At the r²SCAN level, NiMo2 (space group #139) shows a magnetic moment of 0.00 μB per atom. At the r2SCAN+D4 level, LuBi2O4Cl (space group P4/mmm) shows a volume of 16.2 Å³ per atom. In the lab, it shows a volume of 16.18 Å³/atom (diffraction). According to BEEF-vdW, on RPBE's structures, the (010) surface of V3AsO (space group #63) has an adsorption energy of H by BEEF-vdW of -0.93 eV. According to r²SCAN, the (112) surface of CoSc3C4 (space group #71) has an adsorption energy of H by r2SCAN of -1.13 eV.